First-principles data

* (010) GaBiO4 surface (Cmmm, no. 65), 10.1 Å film: HSE12 theoretical E_g (direct) 1.929 eV
* Cs2GeBr6 (Fm-3m), (111) surface, 12.3 Å film: HSE06 mean nearest-neighbour distance 2.785 Å, slab thickness between the outermost nuclei 9.233 Å, separation of the closest pair of atoms 2.478 Å
* CdZn5S5Se (R3, no. 146), neutral point defect O_i, 24-atom cell, from the pure elements: MACE-MPA-0 (machine-learned potential) defect formation enthalpy ΔH_f -0.28 eV
* (111) fluorite ceria surface, 15.6 Å film: HSEsol ionization potential 7.31 eV [experiment: CeO2 (Fm-3m): ionisation energy = 7.55 eV (film, (111) face, photoelectron spectroscopy)]
* Ba3TiSn2O9 (P-3m1, no. 164): r2SCAN a-axis length 5.783 Å, unit-cell parameter c 7.084 Å
* La6PSb5 (C2/m, no. 12): TM electronic DOS in a window of about ±0.4 eV centered on the Fermi energy 0.196 states/eV per atom
* Ga6N4PAs (P3m1), neutral N vacancy (site 2 of 4), 36-atom cell, from the pure elements: SevenNet-l3i5+D3(BJ) (machine-learned potential) (remark: doubtful: it relaxed to a cell whose proportions differ from the given one's by over 8%) defect formation enthalpy ΔH_f 4.27 eV
* Ca2MgO3 (P-3m1, no. 164), point defect Ga_Mg, 1 in 4: r2SCAN cell spin magnetic moment 1 Bohr magnetons, largest local spin magnetic moment μ_spin 0.317 Bohr magnetons
* YSc2Ga3N6 (C2/m, no. 12), neutral point defect v_Ga (site 1 of 2), 36-atom cell: r2SCAN+D3(BJ) (remark: doubtful: the moment doesn't fit the electron count, so bands are partly filled on this k-mesh) cell spin magnetic moment 2.744 Bohr magnetons, largest local spin magnetic moment μ_spin 0.368 Bohr magnetons
* MgCd4O5 (I4/m), (001) surface, 6.9 Å film: MACE-MPA-0 (machine-learned potential) γ_surf 0.54 J/m²
* Nb4NiGa (P4/mcc, no. 124): r2SCAN electronic DOS in a window of about ±0.4 eV centered on the Fermi energy 0.792 states/eV per atom
* ZrPt6Sn (P4/mmm), Hf substituting for Zr, 1 in 4: AM05 (remark: doubtful: it includes the strain energy of another functional's geometry) energy of substitution -0.25 eV
* PtNi3Ge4 (Pm): r2SCAN cell volume per atom 14.1 Å^3/atom
* paraelectric SbSI (Pnma): HSE06+D3(BJ) theoretical max. energy gap near E_F 2.224 eV, theoretical energy separation between the highest filled and lowest empty states 2.224 eV [experiment: band gap = 1.9 eV (powder, room-temperature diffuse reflectance)]
* Y3O (P6322, no. 182), neutral point defect C_i, 24-atom cell, Y-rich: HSE06 (remark: doubtful: it includes the strain energy of another functional's geometry) defect formation enthalpy ΔH_f -0.54 eV
* Hg3ZnSe2Te2 (Pm, no. 6), point defect As_Te (next to 4 Hg), 1 in 8: r2SCAN a-axis length 7.598 Å, length of lattice vector b 4.361 Å, unit-cell parameter c 7.725 Å, ⟨d_NN⟩ (dopant site, 4-fold coordination) 2.544 Å, relative change in volume per atom -1.653 %
* (110) CsAuC2 surface (P4/mmm, no. 123), 16.7 Å film: r2SCAN ionization potential 4.56 eV
* MnCoTe2 (P-4m2, no. 115), nanosheet, 2 layers: LDA (remark: doubtful) E_vac − E_F 4.49 eV
* LaScAl2 (P4/mmm, no. 123), point defect Zn_Al, 12.5% Zn: LDA electronic DOS in a window of about ±0.4 eV centered on the Fermi energy 0.626 states/eV per atom
* Cd4SSe2Te (Pma2, no. 28), point defect Bi_Cd (next to 1 S, 1 Se and 2 Te), 1 in 16: HSE06 theoretical max. energy gap near E_F 1.592 eV, theoretical energy separation between the highest filled and lowest empty states 0.000 eV
* Pb3GeTe12 (I4/mmm, no. 139): r2SCAN cell volume per atom 32.7 Å^3/atom
* (001) Ru2CuAl3 surface (Pmma, no. 51), 12.6 Å film: r2SCAN+SOC E_vac − E_F 4.82 eV
* Cu2HgGeSe2Te2 (C2, no. 5), point defect Au_Hg, 1 in 4: r2SCAN a-axis length 12.91 Å, length of lattice vector b 5.962 Å, unit-cell parameter c 5.953 Å, ⟨d_NN⟩ (dopant site, 4-fold coordination) 2.664 Å, relative change in volume per atom -1.069 %
* avogadrite (KBF4) (Pnma): r2SCAN theoretical VBM–CBM gap 9.22 eV
* Ca2CuGe2 (C2/m, no. 12): r2SCAN cell volume per atom 21.2 Å^3/atom
* (10-11) Co2Sb3 surface (R-3c, no. 167), 7.9 Å film: PBEsol E_vac − E_F 4.60 eV
* (11-20) YScAu2Ge2 surface (P3m1, no. 156), 6.5 Å film: r2SCAN γ_surf 1.42 J/m²
* SrAl2Te4 (P4/nbm), (100) surface, 12.3 Å film: HSE06 ionization potential 6.09 eV
* AuAg3 (C2/m, no. 12), neutral point defect v_Ag (next to 9 Ag and 3 Au), 36-atom cell: r2SCAN+SOC electronic DOS in a window of about ±0.4 eV centered on the Fermi energy 0.264 states/eV per atom
* LaZnF5 (C2/c), neutral F vacancy (site 1 of 3), 28-atom cell: r2SCAN+rVV10 theoretical max. energy gap near E_F 3.617 eV, theoretical energy separation between the highest filled and lowest empty states 0.927 eV
* Mo2Zn, (10-10) surface slab, about 12 Å thick ({211} on the underlying cubic axes), with Nb for the outermost Mo: r2SCAN (remark: doubtful) E_vac − E_F 3.60 eV
* SiO2 (P21/c), B substituting for Si (site 3 of 4), 1 in 16: rev-vdW-DF2 cell spin magnetic moment 1 Bohr magnetons, largest local spin magnetic moment μ_spin 0.275 Bohr magnetons